Computed values

With SCAN, we obtain for tetragonal Ga$_2$Mg$_6$Sr [P4/mmm] an energy of formation of -0.22 eV per atom.

Calculations on SrHfO3 [R-3c] with WC yield an energy of formation of -3.68 eV per atom. Experiment gives SrHfO3 (monoclinic) a formation enthalpy of -1827 kJ/mol.

With r²SCAN, we obtain for CaAg2Zn2 [I4/mmm] an elastic constant C33 of 95.33 GPa, an elastic constant C44 of 24.89 GPa, a Poisson's ratio (Hill average) of 0.366, a longitudinal speed of sound in a polycrystal of 3.744 km/s, a transverse speed of sound in a polycrystal of 1.719 km/s and an elastic Debye temperature of 212.4 K.

Calculations on orthorhombic Ag$_2$AlGeSr [Imm2] with r²SCAN yield an energy of formation of -0.34 eV per atom.

Calculations on Ti3Pt [Pm-3n] (+1% biaxial strain in the (111) plane) with GGA-PBEsol (remark: without LO-TO splitting) yield a top optical phonon of 309 cm⁻¹.

Calculations on rock-salt zirconium monophosphide with GGA-PBEsol (remark: doubtful: two programs disagree under PBEsol) yield a resistivity at 300 K of 23.1 μΩ cm.

Calculations on orthorhombic Co$_2$MoNb [Cmmm] with r²SCAN yield a density of states within about 0.2 eV of the Fermi level of 0.899 states/eV per atom, a mean Fermi velocity of 4.363 10⁵ m/s, a Drude plasma energy (mean over directions) of 6.789 eV and a resistivity times mean free path, ρλ (mean over directions) of 5.764 10⁻¹⁶ Ω m².

With SOGGA, we obtain for cubic AlCo$_2$Ga [Fm$\bar{3}$m] a volume of 11.3 Å³ per atom.

Calculations on rhombohedral CdCN$_2$ (cadmium cyanamide) [R$\bar{3}$m] with PET-OMat-S (machine-learned potential) yield a volume of 13.7 Å³ per atom. Experimentally, it has a volume of 13.10 Å³/atom (diffraction).

Calculations on K4NaLi3S2Se2 [Fmm2] with LDA yield an energy of formation of -1.27 eV per atom.

With GGA-PBEsol, we obtain for trigonal CN$_2$Zr$_3$ [P$\bar{3}$m1] a resistivity times mean free path, ρλ (in the basal plane) of 8.664 10⁻¹⁶ Ω m², a resistivity times mean free path, ρλ (along c) of 8.633 10⁻¹⁶ Ω m², a Poisson's ratio (Hill average) of 0.230, a longitudinal speed of sound in a polycrystal of 8.206 km/s, a transverse speed of sound in a polycrystal of 4.860 km/s and an elastic Debye temperature of 697.7 K.

Calculations on tetragonal Cu$_2$GaIn [P4/mmm] with vdW-DF-cx yield a density of states within about 0.2 eV of the Fermi level of 0.330 states/eV per atom.

Calculations on tetragonal Bi$_4$GeHg$_2$Si [I$\bar{4}$] with HSE yield a density of states within about 0.2 eV of the Fermi level of 0.079 states/eV per atom.

Calculations on cubic AuPdScSn [F$\bar{4}$3m] with r²SCAN+SOC yield a density of states within about 0.2 eV of the Fermi level of 0.379 states/eV per atom and a mean Fermi velocity of 6.603 10⁵ m/s.

With GGA-PBEsol, we obtain for SrZnGa2O5 [C2] an energy of formation of -1.95 eV per atom.

Calculations on LiAgAl2Te4 [I-4] with PET-OMAD-S (machine-learned potential) yield a bulk modulus of 37 GPa.

Calculations on trigonal F$_6$Ra$_2$Zn [P$\bar{3}$m1] with GGA-PBEsol (remark: doubtful) yield a hole mass (harmonic mean over directions) of 3.311 m_e.

Calculations on cubic Ir$_7$Ru [Fm$\bar{3}$m] with PBEsol+SOC yield a density of states within about 0.2 eV of the Fermi level of 0.887 states/eV per atom.

With revTPSS, we obtain for orthorhombic Mg$_3$O$_4$Zn [Cmmm] (remark: doubtful: it includes the strain energy of another functional's geometry) an energy of formation of -2.43 eV per atom.

Calculations on tetragonal AgCaCu [P4/nmm] (lattice fixed to that of CaMgCu) with r²SCAN yield a resistivity from phonons at 300 K (in the basal plane) of 8.323 μΩ cm, a resistivity from phonons at 300 K (along c) of 27.98 μΩ cm, an electron-phonon coupling constant λ of 0.176 and an electrons' mean free path at 300 K of 19.02 nm.

Calculations on rhombohedral LaLiO$_6$Sn$_2$ [R3] with N12 yield a hole mass (harmonic mean over directions) of 2.175 m_e.

With PBEsol+D3(BJ), we obtain for rhombohedral In$_2$Mg$_2$O$_5$ [R3m] (+1.5% [0001] uniaxial strain) a theoretical band gap of 1.35 eV.

Calculations on cubic AsPdSc [F$\bar{4}$3m] with LDA (remark: without LO-TO splitting) yield a top optical phonon of 243 cm⁻¹.

Calculations on Rb3K3TeS2Se3 [R3] with GGA-PBEsol yield a lowest optical phonon at the zone centre (negative if imaginary) of 29.52 cm⁻¹.

With GGA-PBEsol, we obtain for Mo6Mn4CoPd [I4/mmm] an energy of formation of 0.13 eV per atom.

Calculations on trigonal Al$_2$Ca$_2$Se$_5$ [P$\bar{3}$m1] with TM (remark: doubtful: it includes the strain energy of another functional's geometry) yield an energy of formation of -1.31 eV per atom.

Calculations on Hf3NbC4 [P4/mmm] (on the lattice of Hf3ZrC4) with HSE yield a density of states within about 0.2 eV of the Fermi level of 0.214 states/eV per atom.

Calculations on trirutile zinc tantalate with GGA-PBEsol yield a mean electron mass of 0.91 electron masses.

Calculations on cubic AlMo [Fd$\bar{3}$m] with SevenNet-0 (machine-learned potential) yield a volume of 15.6 Å³ per atom.

Calculations on trigonal Bi$_2$In$_2$S$_5$ [P$\bar{3}$m1] with r²SCAN+D4 yield a volume of 24.5 Å³ per atom.

With r²SCAN, we obtain for rhombohedral CdPb$_3$Se$_3$Te [R3m] a lowest optical phonon at the zone centre (negative if imaginary) of 35.34 cm⁻¹.

Calculations on tetragonal B$_2$NSb [I$\bar{4}$2d] with PET-MAD-S 1.6 (machine-learned potential) yield a volume of 11.2 Å³ per atom.